Computed values

PET-OMat-S (machine-learned potential) gives orthorhombic Ni3AgCu2Ge2 (Pmm2) a lowest zone-centre optic mode frequency (negative when imaginary) of 73.94 cm-1.
LDA gives 4H hexagonal elemental silver (remark: without LO-TO splitting) a maximum zone-center phonon frequency (no LO-TO splitting) of 187 cm-1.
SevenNet-l3i5 (machine-learned potential) predicts that rhombohedral InFe3O6 (R3) (-2% biaxial strain parallel to (0001)) has an atomic volume of 11.0 Å^3/atom.
RPBE gives orthorhombic CuAsF4 (Cmmm) (pressure: 12 GPa) an atomic volume of 12.7 Å^3/atom.
PBEsol gives tetragonal CoPdSn4 (P4/mmm) an atomic volume of 20.6 Å^3/atom.
rev-vdW-DF2 predicts that Si5C4Sn (R3m) has a cell length a of 3.082 Å, a cell parameter along the c axis of 48.79 Å, a mass density of 3.813 g/cm³, a mean NN distance of 1.918 Å, a shortest Sn nearest-neighbour distance of 2.270 Å and a first-shell Sn bond distance (max.) of 2.270 Å.
GFN1-xTB (tight binding) predicts that trigonal ordered Sn0.5Si1.5GeC (P3m1) (-2% biaxial strain parallel to (0001)) has a computed E_g of 0.00 eV.
LDA+U gives monoclinic H4CoO2BrCl (Cm) (spin polarization neglected) (remark: doubtful: it relaxed to a cell whose proportions differ from the given one's by over 8%) an atomic volume of 10.7 Å^3/atom.
mBJ predicts that trigonal ordered In0.5Al0.5N (P3m1) has a computed minimum direct band gap of 1.792 eV. As measured, In0.5Al0.5N (alloy, wurtzite, P63mc) has an optical gap of 2.56 eV (film, sputtered on sapphire, degenerate n-type 10^20-10^21 cm-3, Burstein-Moss shifted).
r2SCAN predicts that tetragonal Co2NiSi6 (I4/mmm) has a mean density of states in a window of roughly ±0.2 eV centred on E_F of 0.227 states/eV per atom.
r2SCAN gives orthorhombic Ga2AlAsSb2 (Imm2) a harmonic average of the effective mass of holes over crystal directions of 0.107 m0.
PBE0@PBE gives orthorhombic Ta2O5 (tantalum(V) oxide) (Pmmn) a computed minimum direct band gap of 5.247 eV. Experiment gives Ta2O5 (Amm2) a band gap of 4.0 eV (powder, diffuse reflectance).
r2SCAN gives monoclinic ordered In0.75Al0.25N (C2/m) a harmonic average of the effective mass of holes over crystal directions of 0.844 m0.
PBE gives tetragonal KInSe2 (I-42d) a computed minimum direct band gap of 1.411 eV. When KInSe2 (C2/c) is measured, the optical gap is 2.71 eV (at an unstated temperature, from a Tauc plot of absorption, on a film).
PBE gives tetragonal Co2Pd3Si10 (I4/mmm) a mean density of states in a window of roughly ±0.4 eV centred on E_F of 0.264 states/eV per atom.
PBE gives cubic Co3NiSi8 (Pm-3m) (-3% biaxial strain parallel to (110)) a ΔE vs. the undeformed cell of 24.94 meV per atom and an average in-plane stress (tensile positive) of -11.00 GPa.
PBE gives orthorhombic ZrGeH2 (Pmm2) a formation energy of 0.06 eV atom⁻¹.
PBEsol gives orthorhombic AsSbSeTe2 (Imm2) a cell length a of 3.967 Å, a unit-cell parameter b of 5.968 Å, a cell parameter along the c axis of 22.51 Å, a mass density of 6.616 g/cm³ and a mean NN distance of 2.860 Å.
r2SCAN predicts that TiAl (P4/nmm) (-1.5% uniaxial strain along [100]) has a computed E_g of 0.00 eV. As measured, unstrained TiAl (P4/mmm) has a band gap of 0 eV (metallic, no gap).
MACE-MPA-0 (machine-learned potential) gives monoclinic Pb2Sn3C5 (C2) (remark: without LO-TO splitting) a maximum zone-center phonon frequency (no LO-TO splitting) of 473 cm-1.
PBEsol predicts that orthorhombic CoAg2Cu (Ama2) (uniaxial ε_[010] = +2%, ε_⊥ = 0) has a net magnetic moment μ of 0.37 μB/atom.
PBE predicts that trigonal Mg3CdZn2O6 (P3m1) (-1% biaxial strain parallel to (0001)) has an atomic volume of 12.9 Å^3/atom.
LAK predicts that rhombohedral KScSTe (R3m) has a formation energy of -1.67 eV atom⁻¹.
TPSS predicts that trigonal CsAu3O2 (P-3m1) has a harmonic average of the effective mass of holes over crystal directions of 0.643 m0.
PBEsol predicts that Ni (Fm-3m) (at 12 GPa) has a cell length a of 3.409 Å, a mass density of 9.838 g/cm³, a mean NN distance of 2.411 Å, a shortest Ni nearest-neighbour distance of 2.411 Å, a first-shell Ni bond distance (max.) of 2.411 Å and a relative change in volume ΔV/V_0 of -4.562 %. Experimentally, Ni (Fm-3m) at ambient pressure has a density of 8890 kg/m³ (298 K, 99.6% pure). Experimentally, Ni (fcc, Fm-3m) at ambient pressure has a = 3.51 Å.
PBE predicts that CoPt3Ge4 (Pm) (+0.8% biaxial strain in the (010) plane) has a first-shell Pt bond distance (max.) of 3.028 Å and a strain component in the direction normal to (010) of -0.992 %.
AM05 predicts that tetragonal GeSi5 (I-4m2) has a lowest zone-centre optic mode frequency (negative when imaginary) of 108.1 cm-1.
HSE06 gives monoclinic ordered Si0.25Ge0.75 (C2/m) (remark: doubtful: the step to a band edge, which was taken from another method's bands, may not hold here) a computed E_g of 0.98 eV.
PBEsol predicts that monoclinic Ni4Cd3Si3 (Pm) (+0.8% biaxial strain parallel to (100)) (remark: doubtful) has a ΔE vs. the undeformed cell of 0.931 meV per atom.
LDA gives SnSi5Ge5C (Cm) (remark: doubtful: the gap is so narrow that the bands may be crossed or inverted) a computed minimum direct band gap of 0.122 eV.
PBEsol gives tetragonal Pb3SeTe2 (I4/mmm) a cell length a of 4.485 Å, a cell parameter along the c axis of 18.97 Å, a mass density of 8.319 g/cm³ and a mean NN distance of 3.107 Å.
PET-OMat-S (machine-learned potential) predicts that tetragonal Zn6SnSe7 (I4/mmm) has a lowest zone-centre optic mode frequency (negative when imaginary) of -76.01 cm-1.